Calculated properties

SnSi2O6 (space group #21)
functional: DFT (LDA)
calculated smallest direct gap: 3.294 eV

epsilon-InSe (space group #187), +1.5% isotropic strain within the (0001) plane
functional: PBE+D3(BJ)
lattice constant a: 4.085 Å
lattice constant c: 16.36 Å
density: 5.444 g/cm³
mean distance to the nearest neighbour: 2.669 Å
shortest distance from Se to its first shell of neighbours: 2.669 Å
longest distance from Se to its first shell of neighbours: 2.670 Å
lab value: unstrained InSe (P-6m2): a = 4.005, c = 16.64 Å (X-ray diffraction); unstrained InSe (phase not stated): density = 5.55 g/cm³

ordered AlAs0.5Sb0.5 (space group #115)
functional: DFT-r2SCAN
volume: 26.0 Å³ per atom

L10 CuNi, ε_[100] = +2%, uniaxial
functional: PET-MAD-S 1.6 (machine-learned potential)
lowest optical phonon at the zone centre (negative if imaginary): 214.4 cm⁻¹

Sc3InAl2N6 (space group #99)
functional: PET-MAD-S 1.6 (machine-learned potential)
remark: without LO-TO splitting
top optical phonon: 814 cm⁻¹

rock-salt SnS (space group Fm-3m)
functional: DFT (LDA)
shear modulus (Hill average): 35.57 GPa
Young's modulus (Hill average): 90.19 GPa
elastic constant C11: 165.3 GPa
elastic constant C12: 14.37 GPa
elastic constant C44: 20.34 GPa
Poisson's ratio (Hill average): 0.268
lab value: SnS (Pnma): shear modulus = 23.11 GPa (polycrystal, 97% dense, ultrasonic speeds), Young's modulus = 39.6 GPa (ultrasonic pulse echo), Poisson's ratio = 0.251 (polycrystal, 97% dense, ultrasonic longitudinal and transverse speeds)

CdHgSSe (space group #156)
functional: Stillinger-Weber (force field)
elastic constant C44: 25.76 GPa
Poisson's ratio (Hill average): 0.287
longitudinal speed of sound in a polycrystal: 3.782 km/s
transverse speed of sound in a polycrystal: 2.066 km/s
elastic Debye temperature: 230.2 K

ordered Sn1.5Ge0.5C (space group #119)
functional: PET-MAD-S 1.6 (machine-learned potential)
remark: without LO-TO splitting
top optical phonon: 576 cm⁻¹

Fe2Co6NiSi3 (space group #139), ε_[100] = +2%, uniaxial
functional: DFT-PBEsol
lattice constant c: 16.16 Å
density: 7.934 g/cm³
mean distance to the nearest neighbour: 2.374 Å
shortest distance from Co to its first shell of neighbours: 2.355 Å
longest distance from Co to its first shell of neighbours: 2.806 Å
mean transverse strain: -0.659 %

MoPt5 (space group Cm), +1% biaxial strain in the (001) plane
functional: AM05
density of states within about 0.2 eV of the Fermi level: 0.961 states/eV per atom

Co2PtGe (space group #225)
functional: DFT-r2SCAN
net moment: 0.83 μB per atom

B1 CsI, +1% isotropic strain within the (111) plane
functional: DFT-PBEsol
remark: without LO-TO splitting
top optical phonon: 61 cm⁻¹
lab value: unstrained CsI (Pm-3m): highest zone-centre phonon = 63.7 cm⁻¹ (give or take 1.7)